Simulation summary

PET-OMAD-S (machine-learned potential) run on SrHfRu2Ge2 (Pmn21) finished: volume = 18.3 Å³ per atom
LDA run on In5N2Sb3 (I-4m2) finished: volume = 25.3 Å³ per atom
MACE-MPA-0 (machine-learned potential) run on NbZrHfVO8 (I-4, no. 82), at 4.5 GPa finished: volume = 10.9 Å³ per atom
r2SCAN run on ordered InP0.2As0.8 (Cm, no. 8), -1.5% biaxial strain in the (001) plane finished: volume = 27.5 Å³ per atom
PBE run on V2ScN2I (P-6m2, no. 187) finished: volume = 14.3 Å³ per atom
rev-vdW-DF2 run on SnZrP2I2 (Pm, no. 6) finished: volume = 30.0 Å³ per atom
PW91 run on ordered In0.5Al0.5As0.5Sb0.5 (Pmm2, no. 25) finished: volume = 29.6 Å³ per atom
PBEsol run on Cu2SrN2 (P2/m, no. 10), +1.5% biaxial strain in the (010) plane finished: volume = 14.0 Å³ per atom
r2SCAN run on ordered BaZr0.5Ti0.5O3 (P4/mmm, no. 123), +2% uniaxial strain along [001] finished: volume = 14.0 Å³ per atom
PBE run on WCuO4 (P-1, no. 2) finished: volume = 11.9 Å³ per atom; vs expt.: volume = 11.10 Å³/atom (diffraction)
PBEsol run on ordered Ge0.9Si0.1 (R3m, no. 160) finished: volume = 22.5 Å³ per atom
PBEsol run on Al3Rh (P4/mmm, no. 123) finished: volume = 15.1 Å³ per atom
PBEsol run on zinc-blende BP (F-43m, no. 216) finished: volume = 11.6 Å³ per atom; vs expt.: volume = 11.77 Å³/atom (diffraction)
r2SCAN run on CsCl-type MgPd (Pm-3m) finished: volume = 15.8 Å³ per atom; vs expt.: volume = 15.78 Å³/atom (diffraction)
rigid-ion Morse (force field) run on ordered Zr0.25Ti0.75O2 (C222, no. 21), +1.5% uniaxial strain along [010] finished: volume = 12.2 Å³ per atom
MACE-MPA-0+D3(BJ) (machine-learned potential) run on Sn5ZnO6 (Cm, no. 8) finished: volume = 18.1 Å³ per atom
PET-OMAD-S (machine-learned potential) run on ordered GaSb0.25As0.5P0.25 (P-42m, no. 111), +1% biaxial strain in the (001) plane finished: volume = 23.6 Å³ per atom
PBE run on ordered ZnSe0.5Te0.5 (R3m, no. 160) finished: volume = 26.6 Å³ per atom
PBE run on In (Im-3m) finished: volume = 27.8 Å³ per atom; vs expt.: In (I4/mmm): volume = 25.49 Å³/atom (diffraction)
GFN1-xTB (tight binding) run on GeSi3 (P2/m) finished: volume = 22.5 Å³ per atom
PBE run on GaP (Pa-3) finished: volume = 19.5 Å³ per atom; vs expt.: GaP (F-43m): volume = 20.24 Å³/atom (diffraction)
PBEsol run on ordered Mg0.5Zn0.5O (P3m1, no. 156), P3m1 order with 12% unlike pairs finished: volume = 11.9 Å³ per atom
r2SCAN run on PbMgSeTe (P3m1) finished: volume = 36.7 Å³ per atom
CHGNet 0.3.0 (machine-learned potential) run on BiNbLi2Se6 (R-3, no. 148), at 6 GPa finished: volume = 21.1 Å³ per atom